DFT results

Within DFT-r2SCAN, Y6Pd2Li3Ag [I4mm] is found to have a formation energy per atom of -0.32 eV/atom.
barium strontium tin carbide (BaSr2SnC) [P4/mmm] was studied in MACE-MPA-0 (machine-learned potential) (remark: doubtful: it relaxed to a cell whose proportions differ from the given one's by over 8%), where its formation energy per atom equals 0.02 eV/atom.
Cu3AuAl4 [P4/mmm] (on the lattice of Rh3AuAl4) was studied in DFT (LDA), where its D(E) averaged from about 0.2 eV below to about 0.2 eV above E_F equals 0.306 states/eV per atom.
Within DFT-HSE06, BaGa2B2O7 [R32] is found to have a calculated energy gap of 5.72 eV.
Within DFT-r2SCAN, HgPb3S2Se2 [Pmm2] is found to have a lowest optical phonon frequency at Γ (imaginary shown as negative) of -54.89 cm-1.
ordered RbK0.5Na0.5PtC2 [Cm] was studied in PET-OMAD-S (machine-learned potential), where its B_0 equals 42 GPa.
Within DFT-r2SCAN, CaMg2NAs [P4/mmm] is found to have an E_onset (α = 10 μm⁻¹) of 1.804 eV, a reflectance at 589 nm of 29.85 %, a refractive index n (λ = 589 nm) of 3.289, an extinction coefficient κ (λ = 589 nm) of 0.599, a refractive index n (λ = 193 nm) of 1.302 and an extinction coefficient κ (λ = 193 nm) of 2.021.
Within DFT-HSE06, rock-salt CaO [Fm-3m] (uniaxial [110] strain of +3%) is found to have a calculated energy gap of 5.15 eV. In the lab, unstrained CaO (Fm-3m) shows a band gap of 7.0 eV.
In3AlPAs3 [Pmm2] (at 2 GPa) was studied in DFT-HSE06, where its mean atomic volume equals 25.5 A^3/atom.
Hf5Cd [P4/mmm] (+2% uniaxial strain along [100], other dimensions held) was studied in SevenNet-l3i5 (machine-learned potential), where its total energy per atom referenced to zero strain equals 3.269 meV per atom and its σ (uniaxial, tension positive) equals 2.300 GPa.
Within GFN1-xTB (tight binding), YPd7 intermetallic [Fm-3m] is found to have a lowest optical phonon frequency at Γ (imaginary shown as negative) of 81.53 cm-1.
Within PBEsol+U+D4, BaCaOS [P63mc] is found to have a VRH shear modulus G of 19.04 GPa, a Young's modulus (Voigt–Reuss–Hill average) of 51.15 GPa, a C11 of 79.26 GPa, a C12 of 43.19 GPa and a C13 of 45.07 GPa.